Experiment gives Fe (Fm-3m) a volume of 11.58 Å³/atom (diffraction). At the GGA-PBEsol level, iron (Fe) (Fm-3m, No. 225) (remark: doubtful) shows a volume of 9.9 Å³ per atom.
At the SevenNet-l3i5 (machine-learned potential) level, orthorhombic magnesium silicon nitride shows a volume of 10.9 Å³ per atom.
In the lab, La5Sn3I (P63/mcm) shows a volume of 31.45 Å³/atom (diffraction). According to MACE-MPA-0 (machine-learned potential), La5Sn3I (P6_3/mcm, No. 193) has a volume of 33.0 Å³ per atom.
According to PET-MAD-S 1.6 (machine-learned potential), GeSi2N4 (P21/m) has a volume of 11.0 Å³ per atom.
According to PET-OMat-S (machine-learned potential), PtNiGe2 (Pmc2_1, No. 26) has a volume of 15.2 Å³ per atom.
According to PET-OMat-S (machine-learned potential), In2AgSn (P4/mmm, No. 123) has a volume of 24.8 Å³ per atom.
At the PBE+D3(BJ) level, NbWSe4 (C2/m, No. 12) shows a volume of 20.4 Å³ per atom.
According to GGA-PBE, TaSbNbAsO10 (Amm2) has a volume of 16.2 Å³ per atom.
According to LDA, CdMg3Te4 (Pm, No. 6) has a volume of 33.2 Å³ per atom.
Experiment gives Ge2N2O (Cmc21) a volume of 13.68 Å³/atom (diffraction). According to MACE-MPA-0 (machine-learned potential), Ge2N2O (Cmc21) has a volume of 14.2 Å³ per atom.
According to MACE-MPA-0 (machine-learned potential), NaLiNb2O6 (R3m, No. 160) has a volume of 13.1 Å³ per atom.
At the GGA-PBEsol level, La3LuZr4O14 (R-3m) shows a volume of 13.7 Å³ per atom.
According to MEAM (force field), MnFeNi (P3m1, No. 156) has a volume of 11.7 Å³ per atom.
At the GGA-PBE level, Cd4Se3Te (Amm2) shows a volume of 31.4 Å³ per atom.
At the PBE+D3(BJ) level, SnPt2Se6 (R-3, No. 148) shows a volume of 21.6 Å³ per atom.
According to GGA-PBEsol, Hg2Ba4CoCuO8 (I4/mmm, No. 139) has a volume of 17.9 Å³ per atom.
According to GGA-PBEsol, HfZr2N3 (P-3m1, No. 164) has a volume of 11.7 Å³ per atom.
At the GGA-PBEsol level, SnPbTe2 (P4/mmm, No. 123) shows a volume of 32.2 Å³ per atom.
Experiment gives Ti (P63/mmc) a volume of 17.66 Å³/atom (diffraction). According to EAM (force field), fcc titanium has a volume of 17.8 Å³ per atom.
According to MACE-MPA-0+D3(BJ) (machine-learned potential), In2PAs (P3m1, No. 156) has a volume of 27.2 Å³ per atom.
Experimentally, C (Fd-3m) has a volume of 5.67 Å³/atom (303 K, diffraction). According to rev-vdW-DF2, carbon (C) (R-3m, No. 166) has a volume of 9.0 Å³ per atom.
According to PET-OMat-S (machine-learned potential), FeCoNi (C2/m) has a volume of 11.1 Å³ per atom.
At the r²SCAN level, Sc4InAlN6 (C2/m, No. 12) shows a volume of 11.1 Å³ per atom.
According to GGA-PBEsol, Mg3CdN2I2 (Cmm2, No. 35) has a volume of 22.0 Å³ per atom.